Simulation summary

| crystal | space group | system | measured | functional | remark | result |
|---|---|---|---|---|---|---|
| AgMgInTe₃ | Cm | - | - | GGA-PBEsol | - | cell volume per atom 33 Å³/atom |
| Pd₆AgAl₂ | Fmmm | - | - | GGA-PBEsol | - | Debye temperature from elastic constants 308.6 K |
| CrPt₇ | I4/mmm | +3% axial strain in the [001] direction | - | r²SCAN | - | cell length a 3.878 Å; unit cell dimension c 16.19 Å; density 19.34 g/cm^3; mean nearest-neighbour distance 2.743 Å; minimum first-shell coordination distance d_min of Cr 2.742 Å; longest center-to-vertex distance in the Cr coordination polyhedron 2.756 Å |
| FeCo₂Rh | Pnma | - | - | v2-sregTM | - | total magnetic moment per atom 1.7 Bohr magnetons per atom |
| Ga₄As₃Bi | Amm2 | Imm2 ordered phase | - | r²SCAN | - | cell volume per atom 25 Å³/atom |
| WMo₂S₂Se₂Te₂ | P3m1 | -3% (0001) biaxial strain | - | rVV10 | - | strain-induced change in total energy 26.65 meV per atom; avg. in-plane stress (+ = tension) -6.511 GPa |
| TiCrP | P-62m | - | - | LDA | - | density of electronic states g(E) within roughly 0.2 eV on either side of the Fermi level 0.560 states/eV per atom |
| ReV₂S₂Se₄ | P3m1 | - | - | SevenNet-l3i5 (machine-learned potential) | doubtful: it includes the strain energy of another functional's geometry | formation energy -0.6 eV atom⁻¹ |
| TaGe | Fm-3m | - | - | WC | - | K0 165 GPa |
| MoRh₈ | I4/mmm | -3% (001) biaxial strain | - | AM05 | - | density of electronic states g(E) within roughly 0.2 eV on either side of the Fermi level 1.038 states/eV per atom |
| HfAg₃ | Pm-3m | - | - | r²SCAN | - | density 11.25 g/cm^3; mean nearest-neighbour distance 2.970 Å; cell length a 4.200 Å; mean bond length between the Hf site and its 12 nearest neighbours 2.970 Å |
| Au₆Sn₅ | C2/c | +1.5% (001) biaxial strain | - | r²SCAN+SOC | - | density of electronic states g(E) within roughly 0.4 eV on either side of the Fermi level 0.376 states/eV per atom |
| Ta₄Mo₃ | I4/mmm | - | - | r²SCAN | - | cell volume per atom 17 Å³/atom |
| VNi₇ | Fm-3m | - | - | GGA-PBEsol | - | total magnetic moment per atom 0.2 Bohr magnetons per atom |
| VTi₂Si₃C₆ | P3m1 | -2% axial strain in the [11-20] direction | - | r²SCAN | - | cell volume per atom 11 Å³/atom |
| Ti₂SnSe₆ | P-31m | - | - | r²SCAN+D3(BJ) | - | cell volume per atom 23 Å³/atom |
| ZrN | P-62m | - | - | SCAN | - | density of electronic states g(E) within roughly 0.2 eV on either side of the Fermi level 0.649 states/eV per atom |
| TlPbI3 | Cmcm | +2.4% biaxial strain in the (001) plane | TlPbI3 (Cmcm): a = 4.625, b = 14.885, c = 11.857 Å (diffraction, on the paper's own axes); unstrained TlPbI3 (Cmcm): density = 6.6 g/cm³ (measured density) | r²SCAN | - | cell length a 4.773 Å; unit cell dimension b 15.60 Å; unit cell dimension c 11.69 Å; density 6.046 g/cm^3; mean nearest-neighbour distance 3.299 Å; minimum first-shell coordination distance d_min of Pb 3.219 Å |
| Sr₃VN₃ | Cmcm | - | - | MACE-MPA-0 (machine-learned potential) | - | formation energy -0.9 eV atom⁻¹ |
| Ti₆NbWFe₄ | I4/mmm | - | - | PET-OMat-S (machine-learned potential) | - | K0 172 GPa |
| Ir₃Ge | Fm-3m | - | - | PBEsol+SOC | - | density of electronic states g(E) within roughly 0.2 eV on either side of the Fermi level 1.443 states/eV per atom |
| C4H6N4O3S2 | P-1 | -0.5% biaxial strain in the (100) plane | - | rVV10 | - | calculated bandgap 3.1 eV |
| NaBeAs | P63/mmc | -1% biaxial strain in the (10-10) plane | - | LDA | - | strain-induced change in total energy 1.331 meV per atom; avg. in-plane stress (+ = tension) -1.234 GPa |
| Sn3SeTe2 | P-3m1 | +1% uniaxial strain along [0001], other dimensions held | - | AM05 | - | calculated bandgap 0.0 eV |